Task: estimate the SevenNet-0 (machine-learned potential) result for ordered Mg2Ge0.5Si0.5O4 in I-4, no. 82.
Answer: isotropic shear modulus μ (Hill approximation) 40.45 GPa, modulus of elasticity (Hill average) 106.2 GPa, stiffness matrix element C11 119.0 GPa, stiffness matrix element C12 79.15 GPa, stiffness matrix element C13 75.93 GPa and stiffness matrix element C33 154.8 GPa

Q: What does SCAN give for AgInSe2 in I4/mcm (remark: doubtful: the gap is so narrow that the bands may be crossed or inverted)?
A: The calculated band gap is 0.1 eV.
As measured, AgInSe2 (I-42d) has a band gap of 1.2 eV (powder, optical band gap).